At the MACE-MPA-0 (machine-learned potential) level, Ru₂Nb (P6₄22, #181) (at 4.5 GPa) shows a mean atomic volume of 15 Å³/atom.
At the PBE level, Ag2CuSn (Pmn21) (-3.6% biaxial strain in the (001) plane) shows a mean atomic volume of 18 Å³/atom.
According to PBE, Li4Y3GaSe8 (R3m) has a mean atomic volume of 28 Å³/atom.
At the vdW-DF-cx level, Ga₄AsPN₂ (P4̄2m, #111) shows a mean atomic volume of 16 Å³/atom.
According to EAM (force field), Cu₂NiPt (R3m, #160) (+1% biaxial strain in the (10-10) plane) has a mean atomic volume of 12 Å³/atom.
At the EAM (force field) level, Al₃CuCo (P3m1, #156) shows a mean atomic volume of 16 Å³/atom.
At the PBEsol level, fcc wolfram shows a mean atomic volume of 16 Å³/atom. Experiment gives W (Im-3m) a volume of 15.85 Å³/atom (diffraction).
At the GFN1-xTB (tight binding) level, Sn2Ge5Si (I-42m) (+2% biaxial strain in the (001) plane) shows a mean atomic volume of 26 Å³/atom.